When rock salt gallium nitride ((001) biaxial strain, ε∥ = -4.5%, ε⊥ = 0) is calculated with DFT-PBE (remark: without LO-TO splitting), the highest phonon wavenumber at q = 0 (without LO–TO splitting) is 399 cm-1. Measurements on unstrained GaN (F-43m) find a highest zone-centre phonon of 552 cm⁻¹.
We ran MACE-MPA-0 (machine-learned potential) on Na2ScTa2O8 (P4/mmm) (remark: without LO-TO splitting) and found that its highest phonon wavenumber at q = 0 (without LO–TO splitting) is 822 cm-1.
When trigonal titanium tin sulfide TiSnS4 (P-3m1) (+0.8% isotropic strain within the (0001) plane) is calculated with PBE+D3(BJ) (remark: without LO-TO splitting), the highest phonon wavenumber at q = 0 (without LO–TO splitting) is 367 cm-1.
We ran DFT-PBEsol on orthorhombic ordered Mg0.5Zn0.5O (Pmc21) (remark: without LO-TO splitting) and found that its highest phonon wavenumber at q = 0 (without LO–TO splitting) is 545 cm-1.